First-principles data

| compound | symmetry | system | functional | remark | result | experiment |
|---|---|---|---|---|---|---|
| Li1 Pt1 | Pm-3m, no. 221 | - | r²SCAN | - | c$_{44}$ 71.83 GPa; Poisson's ratio (Hill) 0.326; longitudinal wave speed c$_L$ in a polycrystal 3.760 km/s; polycrystalline transverse sound velocity 1.911 km/s; θ$_D$ from elastic constants 273.2 K | - |
| L21 CrRu$_2$Si | - | - | GGA-PBEsol | not the ground state; without LO-TO splitting | highest optical phonon frequency at Γ 305 cm^-1 | - |
| W2MoReS8 | P3m1 | -2.4% biaxial strain in the (0001) plane, other dimensions held | PBE+D3(BJ) | - | density of states within about 0.4 eV of the Fermi energy 0.220 states/eV per atom; energy relative to the unstrained structure 15.29 meV per atom; mean in-plane normal stress in the tension-positive convention -6.334 GPa | - |
| Eu1 In2 Si2 | P4mm, no. 99 | - | r²SCAN | doubtful | density of states within about 0.2 eV of the Fermi energy 0.411 states/eV per atom; near-E$_F$ spin polarization 59.97 % | - |
| Pb3CdSe4 | C2/m | -1.5% biaxial strain in the (100) plane | GGA-PBE | - | calculated band-gap energy 0.6 eV | - |
| Ca2ZnO2Cl2 | I4/mmm | - | GGA-PBEsol | - | orientationally averaged effective hole mass (harmonic average) 0.700 m_0 | - |
| Mg1 O2 Zn1 | P3m1, no. 156 | - | r2SCAN+rVV10 | - | electron band mass 0.32 m_0 | - |
| ScGaO3 | R32 | - | LDA | doubtful: it includes the strain energy of another functional's geometry | formation enthalpy -3.0 eV per atom | - |
| CoF2 | P42/mnm | +0.8% biaxial strain in the (001) plane | LDA | - | cell volume per atom 11 Å3/atom | unstrained CoF2 (P42/mnm): volume = 11.68 Å³/atom (diffraction) |
| 1T-platinum diselenide | P-3m1, no. 164 | - | LDA | - | cell volume per atom 19 Å3/atom | volume = 20.18 Å³/atom (diffraction) |
| Ga1 In1 P1 Sb1 | Pmm2, no. 25 | -2.4% biaxial strain in the (100) plane | SevenNet-l3i5+D3(BJ) (machine-learned potential) | without LO-TO splitting | highest optical phonon frequency at Γ 332 cm^-1 | - |
| alpha-quartz silicon dioxide | - | -1.2% biaxial strain in the (0001) plane | GGA-PBEsol | - | energy relative to the unstrained structure 1.356 meV per atom; mean in-plane normal stress in the tension-positive convention -0.986 GPa | - |
| Pb3 Y1 | Pm-3m, no. 221 | - | vdW-DF-cx | - | Poisson's ratio (Hill) 0.398; longitudinal wave speed c$_L$ in a polycrystal 2.614 km/s; polycrystalline transverse sound velocity 1.074 km/s; θ$_D$ from elastic constants 118.7 K | - |
| C2 Si1 Ti1 | P3m1, no. 156 | +1.2% biaxial strain in the (0001) plane | GGA-PBE | - | cell parameter a 3.288 Å; c-axis lattice parameter 5.086 Å; density ρ 3.486 g/cc; nearest-neighbor distance averaged over all atoms 1.930 Å; shortest Si nearest-neighbour distance 1.887 Å; maximum distance from Si to its first-shell neighbors 1.961 Å | - |
| Se4 Ta1 W1 | P-6m2, no. 187 | -0.75% uniaxial strain along [11-20] | rev-vdW-DF2 | - | density of states within about 0.2 eV of the Fermi energy 0.419 states/eV per atom | - |
| SnS$_2$ (tin(IV) sulfide) | Pa-3, no. 205 | - | r2SCANh | - | calculated band-gap energy 0.2 eV | SnS2 (P-3m1): band gap = 2.28 eV (single crystal, 300 K, indirect, XPS and IPES) |
| NaCl-type silver(I) chloride | - | - | GGA-PBEsol | - | orientationally averaged effective hole mass (harmonic average) 0.585 m_0 | - |
| Ba$_2$AlTaO$_6$ (barium aluminum tantalate) | P4/mmm, no. 123 | +1.8% shear strain between [100] and [001] | r²SCAN | doubtful | orientationally averaged effective hole mass (harmonic average) 1.530 m_0 | - |
| Ge2 Si2 Ta1 Ti1 | C2, no. 5 | - | GGA-PBEsol | - | cell volume per atom 15 Å3/atom | - |
| Nowotny–Juza lithium zinc phosphide | - | +0.75% uniaxial strain along [110] | SCAN | doubtful | electron band mass 0.32 m_0 | - |
| Mo1 Na2 O6 Zr1 | R3, no. 146 | - | PET-OMAD-S (machine-learned potential) | without LO-TO splitting | highest optical phonon frequency at Γ 876 cm^-1 | - |
| SnPbGe2 | P-4m2 | - | MACE-MPA-0 (machine-learned potential) | - | cell volume per atom 30 Å3/atom | - |
| C1 Mo1 N1 Nb1 | P3m1, no. 156 | -1.2% biaxial strain in the (0001) plane | PET-MAD-S 1.6 (machine-learned potential) | - | cell volume per atom 11 Å3/atom | - |
| Ag2 Ba1 Se4 Ti1 | I222, no. 23 | - | r²SCAN | - | calculated band-gap energy 0.3 eV | - |